Simulation summary

Crystal	Space group	Case	experiment	Theory	Remark	Result
Li3Al2NiO6	C2/m	-	-	PET-OMat-S (machine-learned potential)	-	lowest zone-center optical phonon frequency (negative if imaginary) 194.4 cm^-1
Ge3Si5	Cmm2	at 2 GPa	-	GFN1-xTB (tight binding)	-	volume 22.3 Å3/atom
Ba6In5N	R-3c	-3.6% biaxial strain in the (11-20) plane	-	PET-OMat-S (machine-learned potential)	-	E_strained − E_unstrained 14.46 meV per atom; mean in-plane stress σ∥ (positive = tensile) -1.770 GPa
Pd2GeSi	Pmc21	-	-	PBE	-	calculated density 8.222 g/cm³; average nearest-neighbor distance 2.480 Å; a-axis length 3.544 Å; unit-cell edge length b 6.267 Å; c-axis length 5.702 Å; ⟨dNN⟩ (Pd site, 10-fold coordination) 2.724 Å
vanadium dioxide	I4/mmm	-	VO2 (P21/c): density 4.65 g/cm³	PBEsol	-	calculated density 1.986 g/cm³; average nearest-neighbor distance 1.761 Å; a-axis length 9.799 Å; c-axis length 5.779 Å; ⟨dNN⟩ (V site, 4-fold coordination) 1.762 Å
CrZrCN	P4/mmm	-	-	revTPSS	not the ground state	N(E) within ~0.2 eV of EF 0.351 states/eV per atom; Fermi-surface average of vF 3.902 10⁵ m/s; spin polarization P close to the Fermi level 47.71 %; maximum local spin moment 2.514 μB
Fe3Co	Cmmm	+3% uniaxial strain along [010]	-	PBE	-	first-shell Fe bond distance (max.) 2.503 Å; mean lateral strain ε_lat -0.708 %
tungsten triselenide	P6/mmm	-	-	r2SCAN	-	volume 32.2 Å3/atom
cubic double perovskite Sr2GaSbO6	-	-	-	PBEsol	-	E_f -2.34 eV atom⁻¹
WS2	-	sheet, +2% uniaxial strain in its plane, at right angles to a shortest lattice vector	-	PW91	-	ionization potential 5.74 eV
NiCO3	R-3c	-	ordered moment 1.9 μB (for Ni, at 4.5 K, by neutron diffraction, on a powder)	PBEsol	-	maximum local spin moment 1.515 μB
Zr2V3W4Mo	Cmm2	+3% uniaxial strain along [010]	-	r2SCAN	-	a-axis length 3.124 Å; unit-cell edge length b 4.738 Å; c-axis length 21.99 Å; calculated density 11.90 g/cm³; average nearest-neighbor distance 2.610 Å; minimum distance from V to its nearest neighbors 2.518 Å
PdPbBi	I4mm	+1.5% biaxial strain in the (001) plane, other dimensions held	-	LDA (VWN)	doubtful: it includes the strain energy of another functional's geometry	E_strained − E_unstrained 14.78 meV per atom
body-centered cubic gold	-	-	Au (gold, Fm-3m): density 19.283 g/cm³ (single crystal, 298 K)	PBEsol	-	calculated density 19.23 g/cm³; average nearest-neighbor distance 2.806 Å; a-axis length 3.240 Å; ⟨dNN⟩ (Au site, 8-fold coordination) 2.806 Å
WReO6	P4/mmm	-0.75% biaxial strain in the (001) plane	-	r2SCAN	-	N(E) within ~0.2 eV of EF 0.165 states/eV per atom
Li3Ni3MnO8	C2/m	-	-	PBE+U	-	volume 9.3 Å3/atom
MgAl2ZrO6	P4/mmm	-	-	PBEsol	-	me* 0.66 mₑ
Hg3Zn5S8	P3m1	+2% biaxial strain in the (0001) plane	-	PBE	-	a-axis length 4.057 Å; c-axis length 25.99 Å; calculated density 5.313 g/cm³; average nearest-neighbor distance 2.405 Å; minimum distance from Hg to its nearest neighbors 2.560 Å; first-shell Hg bond distance (max.) 2.566 Å
Sn5Si3	P-43m	-	-	PBEsol	without LO-TO splitting	ω_max(Γ) 328 cm^-1
Ti5NbN6	P-3m1	+2.25% uniaxial strain along [1-100], other dimensions held	-	SevenNet-0 (machine-learned potential)	-	E_strained − E_unstrained 6.613 meV per atom; axial stress under uniaxial loading (tensile positive) 9.404 GPa
SnGeSiO6	P2	-	-	rigid-ion Morse (force field)	-	volume 18.0 Å3/atom
TlGaSSe	P-6m2	-	-	rVV10	-	lowest zone-center optical phonon frequency (negative if imaginary) 16.41 cm^-1
tetragonal lead titanate	-	-2.4% biaxial strain in the (001) plane	-	TPSS	-	E_strained − E_unstrained 8.568 meV per atom; mean in-plane stress σ∥ (positive = tensile) -3.784 GPa
In3AlO6	R3	-1.2% biaxial strain in the (0001) plane	-	MACE-MPA-0 (machine-learned potential)	without LO-TO splitting	ω_max(Γ) 623 cm^-1